DFT results

With PBEsol, we obtain for TaMnGe4 (C2/m) a formation energy of -0.13 eV per atom. Calculations on the (100) face of W₂Nb (I4/mmm, No. 139) (6.4 Å film) with PBE yield a mean NN distance of 2.645 Å, a slab thickness between the outermost nuclei of 4.935 Å and a shortest interatomic contact of 2.563 Å. With PBE, we obtain for the (100) surface of ZrO2 (P42/nmc) (3.6 Å film) an E_vac − E_VBM of 6.24 eV. With PBE+U, we obtain for vanadium dioxide (Pnma, No. 62) a magnetic moment of 0.33 Bohr magnetons per atom. With HSEsol, we obtain for a nanosheet of Sn₃S₂Se₄ (Cm, No. 8) (2 layers) (remark: doubtful) an E_vac − E_VBM of 6.44 eV. With PBE+D3(BJ), we obtain for a nanosheet of MoSnS₄ (Pmmn, No. 59) (1 layer) a work function of 5.85 eV. With r2SCAN, we obtain for In₂AsSb (P3m1, No. 156) (remark: doubtful: it includes the strain energy of another functional's geometry) a formation energy of -0.28 eV per atom. Calculations on the (010) surface of Hf3WO8 (Cmmm) (10.4 Å film) with PBE yield a mean density of states in a window of roughly ±0.2 eV centred on EF of 0.468 states/eV per atom. Calculations on the (100) face of B₂Te₅ (I4/m, No. 87) (7.6 Å film) with r2SCAN yield an E_vac − E_VBM of 5.10 eV. With PBE0, we obtain for NbTaY₂O₈ (P2, No. 3) a calculated widest DOS gap near the Fermi level EF of 5.889 eV and a calculated energy gap between occupied and unoccupied states of 5.889 eV. Calculations on a Bi substitutional on Sn in a sheet of SnPS₃ (1 in 6) with PBEsol yield a work function of 4.50 eV. As measured, bulk HfO2 (monoclinic, P21/c) has a band gap of 5.7 eV. Calculations on the (001) surface of rutile HfO2 (P42/mnm) (6.4 Å film) with HSE06@PBE yield a calculated band gap of 5.78 eV. Measurements on BaZn2P2 (I4/mmm) find an ionisation energy of 4.9 eV (powder, photoelectron yield spectroscopy). With r2SCAN, we obtain for the (100) surface of BaZn2P2 (I4/mmm) (4.0 Å film) an E_vac − E_VBM of 3.58 eV. With PBEsol, we obtain for the (100) surface of MgAg3 (I4/mmm) (8.2 Å film) a work function of 4.12 eV. With PBE, we obtain for titanium orthosilicate (C2, No. 5) a lattice parameter a of 9.227 Å, a b of 5.289 Å and a c-axis lattice parameter of 9.289 Å. Calculations on a neutral Se self-interstitial in CuNaSe (Cmme, No. 67) (under +0.8% of biaxial strain in the (110) plane, 24-atom cell) with PBE yield a maximum host-atom displacement Δr_max of 1.014 Å. Calculations on the (110) face of TiHf₂C₃ (I4/mmm, No. 139) (9.0 Å film) with PBEsol yield a mean density of states in a window of roughly ±0.2 eV centred on EF of 0.172 states/eV per atom. With PBEsol, we obtain for a Co substitutional on Cu in Al₂CuMg (Cmcm, No. 63) (1 in 8) a lattice parameter a of 3.942 Å, a b of 9.194 Å, a c-axis lattice parameter of 7.103 Å, an average nearest-neighbor distance at the 9-coordinate dopant site of 2.516 Å and an atomic volume change ΔΩ/Ω0 of -0.613 %. Calculations on a neutral B self-interstitial in AlBP₂ (P4̄m2, No. 115) (32-atom cell) with B3LYP yield a calculated widest DOS gap near the Fermi level EF of 1.115 eV, a calculated energy gap between occupied and unoccupied states of 1.115 eV, a total magnetization of the cell of 1 μB and a largest on-site spin moment of 0.132 μB. With r2SCAN, we obtain for the (010) surface of Ge5Si (Imm2) (6.0 Å film, hydrogen-capped) an electron affinity of 3.14 eV. With PBEsol, we obtain for a Zr substitutional on Mo in β-molybdenum disilicide (P6₂22, No. 180) (1 in 9) an energy of substitution of 0.16 eV. With LAK, we obtain for an As substitutional on P in o-zirconium ruthenium phosphide (25% As) a mean density of states in a window of roughly ±0.4 eV centred on EF of 0.508 states/eV per atom. Calculations on Fe₅Mn (P2/m, No. 10) with PBEsol yield a magnetic moment of 1.87 Bohr magnetons per atom. Calculations on the (101) surface of CoNiSi4 (P4/mmm) (9.2 Å film) with PBE yield a work function of 5.01 eV. Calculations on the (010) face of PtIrSi₂ (P2₁/m, No. 11) (3.5 Å film) with SevenNet-l3i5 (machine-learned potential) yield a γ_surf of 1.08 J m-2. When SnSe (orthorhombic (GeS-type, Pnma)) is measured, the ionisation energy is 4.92 eV ((100) face, XPS secondary cut-off). Calculations on the (110) face of rocksalt tin selenide (4.2 Å film) with PBE yield an E_vac − E_VBM of 4.69 eV. Calculations on cadmium aluminate (Cmcm, No. 63) with PBEsol yield a mean atomic volume of 9.5 A^3/atom. With LDA, we obtain for a sheet of SbOBr a highest zone-center phonon frequency of the computed cell of 536.3 cm^-1. With PBEsol, we obtain for the neutral Mg vacancy in CdMgF₄ (Cmmm, No. 65) (under +1.5% of biaxial strain in the (010) plane ({110} on the underlying tetragonal axes), 24-atom cell, from the pure elements) an E_f of 11.87 eV. With PBE, we obtain for a neutral Ge-on-Si antisite (site 4 of 4) in GeSi2 (P-1) (24-atom cell, Ge-rich) an E_f of 0.08 eV. With PBE+D3(BJ), we obtain for Nb substituting for W in WVSe4 (P-6m2) (1 in 4) a mean density of states in a window of roughly ±0.4 eV centred on EF of 0.416 states/eV per atom, a DOS spin polarization near EF of -17.07 %, a total magnetization of the cell of 3.408 μB and a largest on-site spin moment of 0.864 μB. Calculations on a nanosheet of Pb₂Zn₃SiCl₁₈ with PBEsol yield a mh* (harmonic average over directions) of 3.357 m₀.